We ran DFT (PBE) on clinoenstatite-type magnesium metagermanate and found that its theoretical band gap is 2.52 eV. Experiment gives MgGeO3 (Pbca) an optical gap of 5.68 eV (polycrystal, 295 K, diffuse reflectance).

When Tl5Te2Br [#140] is calculated with HSE06 hybrid DFT, the theoretical band gap is 0.32 eV.

When cesium beryllium fluoride (CsBe2F5) [#150] is calculated with HSE06 hybrid DFT, the theoretical band gap is 9.07 eV.

We ran r2SCAN meta-GGA on lutetium oxyselenide [#139] and found that its theoretical band gap is 2.27 eV.

When cesium gold phosphide (CsAuP) [#64] is calculated with HSE06 hybrid DFT, the theoretical band gap is 1.42 eV.

We ran r2SCAN meta-GGA on FeCa2O3Cl [#129] and found that its theoretical band gap is 1.91 eV. As measured, it has a band gap of 2.19 eV (ellipsometry).

When cubic barium fluoride [#225] is calculated with HSE06 hybrid DFT, the theoretical band gap is 8.74 eV. Measurements on BaF2 (Fm-3m) find a band gap of 10.5 eV.

We ran r2SCAN meta-GGA on rubidium zirconium oxide (Rb2Zr4O9) [#166] and found that its theoretical band gap is 4.18 eV.